Computed values

At the LDA level, Al3 C3 In1 [P-6m2, No. 187] (+1% uniaxial strain along [0001], other dimensions held) shows a density of states within about 0.2 eV of the Fermi energy of 0.276 states/eV per atom.
At the r2SCAN level, ScTaO4 [P-4m2] shows a cell length a of 3.489 Å, a lattice parameter c of 5.183 Å, a ρ of 7.632 g/cm^3 and an average distance from each atom to its closest neighbor of 2.010 Å.
At the PBEsol level, In2Ge2O7 [Fd-3m] (at 2 GPa) shows a static dielectric constant κ of 19.0.
At the r2SCAN level, In3 P2 Sb1 [I-4m2, No. 119] (-1.5% biaxial strain in the (110) plane, other dimensions held) shows an E_strain of 5.387 meV/atom and a mean biaxial stress (tension positive) of -2.072 GPa.
According to RPBE+D3, SnSiO4 [P21] (at 4.5 GPa) has an electron effective mass of 0.49 m_e.
At the r2SCAN level, Ba3 S1 Si1 [P3m1, No. 156] (at 2 GPa) shows a calculated minimum direct band gap of 0.668 eV.
At the SevenNet-l3i5 (machine-learned potential) level, Co2 La1 O6 Y1 [P-3m1, No. 164] (remark: not the ground state) shows a mean atomic volume of 13.6 Å³ per atom.
According to PBEsol, O9 Pb3 Sn1 Ti2 [Cmm2, No. 35] has a mean atomic volume of 13.0 Å³ per atom.
At the r2SCAN+D3(BJ) level, Bi1 Cl1 Te1 [P6₃mc, No. 186] (-0.8% biaxial strain in the (0001) plane) shows a mean atomic volume of 32.6 Å³ per atom.
At the PBE0@PBE level, ordered Hf₀.₅Zr₀.₅O₂ [Pmmn, No. 59] shows a calculated energy band gap of 6.95 eV.
At the optB88-vdW level, S4 Sn1 V1 [P-3m1, No. 164] (remark: doubtful) shows a density of states within about 0.2 eV of the Fermi energy of 0.321 states/eV per atom and a spin polarization around the Fermi energy of 90.01 %.
At the r2SCAN level, Ge1 S6 Si1 Sn1 [Cc, No. 9] (-3% biaxial strain in the (001) plane) shows a mean atomic volume of 23.7 Å³ per atom.
At the r2SCAN level, ordered Mg₀.₇₅Zn₀.₂₅S [Pm-3m, No. 221] (-2.25% biaxial strain in the (001) plane) (remark: doubtful) shows a lowest zone-center optical phonon frequency (negative if imaginary) of -92.37 cm-1.
According to PBEsol, cubic CsPbBr3 [Pm-3m] has a G_VRH of 8.63 GPa, an E_Hill of 22.83 GPa, a C11 of 51.79 GPa, a C12 of 6.41 GPa and a C44 of 3.90 GPa. In the lab, it shows a C44 of 2.45 GPa (at 420 K, by inelastic neutron scattering, on a single crystal). In the lab, CsPbBr3 (Pnma) shows a Young's modulus of 15.8 GPa.
According to PET-OMat-S (machine-learned potential), Co1 Fe6 Pt1 [P4/mmm, No. 123] has a C44 of 108.7 GPa, a νH of 0.310, a longitudinal wave speed cL in a polycrystal of 5.133 km s⁻¹, a speed of sound (shear waves, polycrystal) of 2.692 km s⁻¹ and a θD from the mean sound velocity of 388.0 K.
According to r2SCAN, Mg14AgSb [P-6m2] has a ρ of 2.718 g/cm^3, an average distance from each atom to its closest neighbor of 3.091 Å and an Ag-site bond length averaged over the 12 nearest neighbours of 3.103 Å.